Simulation summary

Calculations on AlAsGa2P2 [P3m1, No. 156] (under an applied pressure of 2 GPa) with PET-OMat-S (machine-learned potential) yield an atomic volume of 21.2 Å³ per atom.

Calculations on Ag2CuAl [I-4m2] with AM05 yield an atomic volume of 14.8 Å³ per atom.

Calculations on ordered Sn0.5Ge0.5 [P63mc, No. 186] (+1.2% uniaxial strain parallel to [0001]) with LDA yield an atomic volume of 27.4 Å³ per atom.

With LDA, we obtain for Fe3Ni4Pt intermetallic [I4/mmm, No. 139] an atomic volume of 11.0 Å³ per atom.

Calculations on ordered Ba0.5Ca0.5HfO3 [Fm-3m, No. 225] with SevenNet-0 (machine-learned potential) yield an atomic volume of 14.3 Å³ per atom.

In experiments on SiO2 (Fd-3m), the volume is 15.04 Å³/atom (diffraction). Calculations on silicon dioxide [Fd-3m, No. 227] with WC yield an atomic volume of 17.0 Å³ per atom.

With LDA, we obtain for the lithium indium iron oxide Li2InFeO4 [I-4m2, No. 119] an atomic volume of 9.3 Å³ per atom.

With PBE, we obtain for ordered MgSn0.5Ge0.5O3 [R3, No. 146] an atomic volume of 10.9 Å³ per atom.

With PBEsol, we obtain for MgPb3 intermetallic [Pm-3m, No. 221] an atomic volume of 27.9 Å³ per atom.

With PBE, we obtain for the titanium platinum palladium silicide TiPtPd2Si4 [Pm, No. 6] an atomic volume of 15.3 Å³ per atom.

With PET-OMat-S+D3(BJ) (machine-learned potential), we obtain for ordered GaTe0.25Se0.375S0.375 [P3m1, No. 156] an atomic volume of 24.5 Å³ per atom.

With PBEsol, we obtain for the barium scandium tantalum oxide Ba2ScTaO6 [Pmm2, No. 25] (+1.5% uniaxial strain parallel to [100]) an atomic volume of 13.9 Å³ per atom.

Calculations on PdAuAg6 [P4/mmm] (-0.8% biaxial strain in the (001) plane) with PBEsol yield an atomic volume of 16.3 Å³ per atom.

With PBEsol, we obtain for the cesium zinc tin selenide Cs6ZnSnSe6 [Cm, No. 8] an atomic volume of 39.5 Å³ per atom.

With PBE+U, we obtain for the cesium potassium iron oxide Cs5KFe2O5 [Cm, No. 8] an atomic volume of 26.2 Å³ per atom.

With PBE, we obtain for Cr5CuGe3 [P63/mcm] an atomic volume of 13.2 Å³ per atom.

Measurements on ZnS (P63mc) find a volume of 19.71 Å³/atom (8-layer polytype, diffraction). With BLYP+D3, we obtain for 8H-zinc sulphide [P63mc, No. 186] an atomic volume of 19.6 Å³ per atom.

Calculations on the tantalum tungsten molybdenum nitride TaWMo2N4 [P3m1, No. 156] (+1% uniaxial strain parallel to [0001]) with PET-OMat-S (machine-learned potential) yield an atomic volume of 10.4 Å³ per atom.

In experiments on Ag3In (Pm-3m), the volume is 17.79 Å³/atom (diffraction). With PET-OMat-S (machine-learned potential), we obtain for α′-Ag3In [Pm-3m] an atomic volume of 19.0 Å³ per atom.

With MACE-MPA-0 (machine-learned potential), we obtain for N2NbSY [P-6m2, No. 187] (+0.5% uniaxial strain parallel to [0001]) an atomic volume of 15.3 Å³ per atom.

With PET-OMat-S+D3(BJ) (machine-learned potential), we obtain for ordered InSe0.5S0.5 [P3m1, No. 156] (ordering with P3m1 symmetry, 17% of pairs unlike) an atomic volume of 27.8 Å³ per atom.

With PET-OMAD-S (machine-learned potential), we obtain for CSiSn2 [R3m, No. 160] ((0001) biaxial strain, ε = -0.5%) an atomic volume of 20.7 Å³ per atom.

Experimentally, unstrained K2O (Fm-3m) has a volume of 22.22 Å³/atom (diffraction). With PBEsol, we obtain for antifluorite dipotassium oxide [Fm-3m, No. 225] (+0.8% uniaxial strain parallel to [111]) an atomic volume of 21.4 Å³ per atom.

Calculations on Al2PAs [P-4m2] with LDA yield an atomic volume of 21.3 Å³ per atom.